compound & space group & system & method & result & lab value \\
\hline
orthorhombic Ag2GeS2Te & Imm2 & - & r2SCAN & density 5.26 g/cm³; energy above competing phases 25 meV/atom; cohesive energy 3.19 eV/atom & - \\
monoclinic LiP3Si2 (010) & Cc & - & r2SCAN & ionization potential 4.99 eV & - \\
TiV2O4 & Cmmm & start: HSE06 & G0W0@HSE06 & band gap by G0W0 from HSE06 1.31 eV; least direct gap within one spin by G0W0 from HSE06 1.34 eV; splitting of the conduction edge between the spins by G0W0 from HSE06 0.00 eV; splitting of the valence edge between the spins by G0W0 from HSE06 0.00 eV & - \\
Sr12Zn2Co6O25 & C2/m & - & r²SCAN+U & largest atomic moment 2.78 μB; magnetisation 0.00 T; lead of parallel spins over the best other order -8 meV per magnetic atom & - \\
α-LiGaO2 & R-3m & - & GW (G0W0@r²SCAN) & calculated band gap 6.87 eV & LiGaO2 (Pna21): band gap = 5.2 eV \\
C15 ZrFe2 & Fd-3m & - & r2SCAN & volume 14.9 Å³ per atom & volume = 14.83 Å³/atom (diffraction) \\
trigonal Fe3B7O13I boracite & - & - & r²SCAN+U & bulk modulus 150 GPa & - \\
CuBe2GaS4 & I-42m & - & r2SCAN & shear modulus 52 GPa; Young's modulus 131 GPa & - \\